Computed values

* chalcopyrite copper indium selenide (space group I-42d), temperature: 300: Boltzmann equation in r²SCAN (remark: without scattering by electrons) orientation-averaged phonon thermal conductivity at 300 K from r²SCAN Boltzmann transport calculations 7.65 W/(m K), smallest principal value of the lattice thermal conductivity tensor at 300 K calculated with the r²SCAN functional 7.53 W/(m K), anisotropy factor κ_lat(max)/κ_lat(min) at T = 300 K from the BTE with the r2SCAN meta-GGA 1.05; vs measured: thermal conductivity = 0.086 W/(cm K) (chalcopyrite)
* Rb4HfO4 (space group P-1), temperature: 300: Boltzmann equation in r²SCAN orientation-averaged phonon thermal conductivity at 300 K from r²SCAN Boltzmann transport calculations 0.84 W/(m K), smallest principal value of the lattice thermal conductivity tensor at 300 K calculated with the r²SCAN functional 0.77 W/(m K), anisotropy factor κ_lat(max)/κ_lat(min) at T = 300 K from the BTE with the r2SCAN meta-GGA 1.27, ⟨Γ/ω⟩ (phonon BTE, r2SCAN, 300 K) 6.29 %, relative coherence contribution to the lattice thermal conductivity at 300 K (BTE, r2SCAN) 34.04 %
* AgMg2InS4 (space group Cm): Boltzmann equation in r²SCAN orientation-averaged phonon thermal conductivity at 300 K from r²SCAN Boltzmann transport calculations 1.80 W/(m K), smallest principal value of the lattice thermal conductivity tensor at 300 K from the Boltzmann transport equation with r²SCAN 1.15 W/(m K), anisotropy factor κ_lat(max)/κ_lat(min) at T = 300 K from the BTE with the r2SCAN meta-GGA 2.23, ⟨Γ/ω⟩ (phonon BTE, r2SCAN, 300 K) 3.10 %, relative coherence contribution to the lattice thermal conductivity at 300 K (BTE, r2SCAN) 7.69 %
* Cd3Te2S (space group P3m1): Boltzmann equation in r²SCAN orientation-averaged phonon thermal conductivity at 300 K from r²SCAN Boltzmann transport calculations 3.55 W/(m K), smallest principal value of the lattice thermal conductivity tensor at 300 K from the Boltzmann transport equation with r²SCAN 3.47 W/(m K), anisotropy factor κ_lat(max)/κ_lat(min) at T = 300 K from the BTE with the r2SCAN meta-GGA 1.04, ⟨Γ/ω⟩ (phonon BTE, r2SCAN, 300 K) 2.99 %, relative coherence contribution to the lattice thermal conductivity at 300 K (BTE, r2SCAN) 2.28 %
* MgBe2Te3 (space group Cmc21), temperature: 300: Boltzmann equation in r²SCAN orientation-averaged phonon thermal conductivity at 300 K from r²SCAN Boltzmann transport calculations 16.97 W/(m K), smallest principal value of the lattice thermal conductivity tensor at 300 K from the Boltzmann transport equation with r²SCAN 15.45 W/(m K), anisotropy factor κ_lat(max)/κ_lat(min) at T = 300 K from the BTE with the r2SCAN meta-GGA 1.19, mean fractional phonon linewidth ⟨Γ/ω⟩ at T = 300 K from r²SCAN 0.5 %, r2SCAN coherence fraction κ_C/(κ_P + κ_C) at 300 K 0.46 %
* GaAl2N3 (space group Cmc2_1), temperature: 300, grain: 20: Boltzmann equation in r²SCAN orientation-averaged phonon thermal conductivity at 300 K from r²SCAN Boltzmann transport calculations 111.33 W/(m K), smallest principal value of the lattice thermal conductivity tensor at 300 K from the Boltzmann transport equation with r²SCAN 105.68 W/(m K), anisotropy factor κ_lat(max)/κ_lat(min) at T = 300 K from the BTE with the r2SCAN meta-GGA 1.11, ⟨Γ/ω⟩ (phonon BTE, r2SCAN, 300 K) 0.28 %, relative coherence contribution to the lattice thermal conductivity at 300 K (BTE, r2SCAN) 0.18 %, r2SCAN orientationally averaged lattice thermal conductivity κ_lat for 20 nm grains at 300 K 11.85 W/(m K)
* ZnSnAsP (space group Cc), temperature: 300: Boltzmann equation in r²SCAN+rVV10 orientation-averaged phonon thermal conductivity at 300 K from r²SCAN Boltzmann transport calculations 22.93 W/(m K), smallest principal value of the lattice thermal conductivity tensor at 300 K from the Boltzmann transport equation with r²SCAN 21.25 W/(m K), anisotropy factor κ_lat(max)/κ_lat(min) at T = 300 K from the BTE with the r2SCAN meta-GGA 1.18, mode-averaged phonon linewidth normalized by frequency at 300 K in r2SCAN with van der Waals corrections 0.9 %, relative coherence contribution to the lattice thermal conductivity at 300 K (BTE, r2SCAN) 0.39 %; vs measured: ZnSnAsP (alloy, I-42d): thermal conductivity = 2.3 W/(m K) (300 K, flash thermal diffusivity)
* MgZnO2 (space group Pna21), temperature: 300: Boltzmann equation in r²SCAN orientation-averaged phonon thermal conductivity at 300 K from r²SCAN Boltzmann transport calculations 24.96 W/(m K), smallest principal value of the lattice thermal conductivity tensor at 300 K from the Boltzmann transport equation with r²SCAN 23.59 W/(m K), anisotropy factor κ_lat(max)/κ_lat(min) at T = 300 K from the BTE with the r2SCAN meta-GGA 1.14, ⟨Γ/ω⟩ (phonon BTE, r2SCAN, 300 K) 0.86 %, relative coherence contribution to the lattice thermal conductivity at 300 K (BTE, r2SCAN) 1.01 %
* ordered Mg0.8Zn0.2Se (space group Cmc2_1), temperature: 300: Boltzmann equation in r²SCAN orientation-averaged phonon thermal conductivity at 300 K from r²SCAN Boltzmann transport calculations 12.03 W/(m K), smallest principal value of the lattice thermal conductivity tensor at 300 K from the Boltzmann transport equation with r²SCAN 10.33 W/(m K), anisotropy factor κ_lat(max)/κ_lat(min) at T = 300 K from the BTE with the r2SCAN meta-GGA 1.35, ⟨Γ/ω⟩ (phonon BTE, r2SCAN, 300 K) 0.88 %, relative coherence contribution to the lattice thermal conductivity at 300 K (BTE, r2SCAN) 1.84 %
* SrAlSiN3 (space group Cc), temperature: 300: Boltzmann equation in r²SCAN orientation-averaged phonon thermal conductivity at 300 K from r²SCAN Boltzmann transport calculations 18.39 W/(m K), smallest principal value of the lattice thermal conductivity tensor at 300 K from the Boltzmann transport equation with r²SCAN 16.40 W/(m K), anisotropy factor κ_lat(max)/κ_lat(min) at T = 300 K from the BTE with the r2SCAN meta-GGA 1.28, ⟨Γ/ω⟩ (phonon BTE, r2SCAN, 300 K) 0.93 %, relative coherence contribution to the lattice thermal conductivity at 300 K (BTE, r2SCAN) 1.68 %
* PbZrO4 (space group P2/c), temperature: 300, grain: 20: Boltzmann equation in r²SCAN orientation-averaged phonon thermal conductivity at 300 K from r²SCAN Boltzmann transport calculations 8.82 W/(m K), smallest principal value of the lattice thermal conductivity tensor at 300 K from the Boltzmann transport equation with r²SCAN 6.84 W/(m K), anisotropy factor κ_lat(max)/κ_lat(min) at T = 300 K from the BTE with the r2SCAN meta-GGA 1.50, ⟨Γ/ω⟩ (phonon BTE, r2SCAN, 300 K) 1.74 %, relative coherence contribution to the lattice thermal conductivity at 300 K (BTE, r2SCAN) 4.10 %, r2SCAN orientationally averaged lattice thermal conductivity κ_lat for 20 nm grains at 300 K 3.59 W/(m K)
* ordered GeTe0.5Se0.5 (space group R3m), temperature: 300: Boltzmann equation in r²SCAN+rVV10 orientation-averaged phonon thermal conductivity at 300 K from r²SCAN Boltzmann transport calculations 2.37 W/(m K), smallest principal value of the lattice thermal conductivity tensor at 300 K from the Boltzmann transport equation with r²SCAN 1.37 W/(m K), anisotropy factor κ_lat(max)/κ_lat(min) at T = 300 K from the BTE with the r2SCAN meta-GGA 2.09, ⟨Γ/ω⟩ (phonon BTE, r2SCAN, 300 K) 2.60 %, relative coherence contribution to the lattice thermal conductivity at 300 K (BTE, r2SCAN) 7.00 %; vs measured: GeTe0.5Se0.5 (alloy, R3m): thermal conductivity = 1 W/(m K) (300 K, less the electrons' part)
* ordered ZnTe0.5S0.5 (space group I-42d), temperature: 300: Boltzmann equation in r²SCAN orientation-averaged phonon thermal conductivity at 300 K from r²SCAN Boltzmann transport calculations 14.37 W/(m K), smallest principal value of the lattice thermal conductivity tensor at 300 K calculated with the r²SCAN functional 14.3 W/(m K), anisotropy factor κ_lat(max)/κ_lat(min) at T = 300 K from the BTE with the r2SCAN meta-GGA 1.02, ⟨Γ/ω⟩ (phonon BTE, r2SCAN, 300 K) 1.53 %, relative coherence contribution to the lattice thermal conductivity at 300 K (BTE, r2SCAN) 0.94 %
* silicon monoselenide (SiSe) (space group P2_1/c), temperature: 300: Boltzmann equation in r²SCAN+rVV10 orientation-averaged phonon thermal conductivity at 300 K from r²SCAN Boltzmann transport calculations 8.60 W/(m K), smallest principal value of the lattice thermal conductivity tensor at 300 K from the Boltzmann transport equation with r²SCAN 1.01 W/(m K), anisotropy factor κ_lat(max)/κ_lat(min) at T = 300 K from the BTE with the r2SCAN meta-GGA 14.71, ⟨Γ/ω⟩ (phonon BTE, r2SCAN, 300 K) 1.06 %, relative coherence contribution to the lattice thermal conductivity at 300 K (BTE, r2SCAN) 1.19 %
* YAP (yttrium monoaluminate), temperature: 300: Boltzmann equation in r²SCAN orientation-averaged phonon thermal conductivity at 300 K from r²SCAN Boltzmann transport calculations 11.30 W/(m K), smallest principal value of the lattice thermal conductivity tensor at 300 K calculated with the r²SCAN functional 9.72 W/(m K), ratio of the largest to the smallest principal lattice thermal conductivity at 300 K calculated with r2SCAN 1.27, mean fractional phonon linewidth ⟨Γ/ω⟩ at T = 300 K from r²SCAN 1.5 %, relative coherence contribution to the lattice thermal conductivity at 300 K (BTE, r2SCAN) 5.36 %; vs measured: thermal conductivity = 11 W/(m K) (orthorhombic, single crystal, 300 K, undoped)
* YScSe3 (space group Pnma), temperature: 300: Boltzmann equation in r²SCAN orientation-averaged phonon thermal conductivity at 300 K from r²SCAN Boltzmann transport calculations 1.73 W/(m K), smallest principal value of the lattice thermal conductivity tensor at 300 K from the Boltzmann transport equation with r²SCAN 1.57 W/(m K), anisotropy factor κ_lat(max)/κ_lat(min) at T = 300 K from the BTE with the r2SCAN meta-GGA 1.26, mean fractional phonon linewidth ⟨Γ/ω⟩ at T = 300 K from r²SCAN 2.3 %, relative coherence contribution to the lattice thermal conductivity at 300 K (BTE, r2SCAN) 16.47 %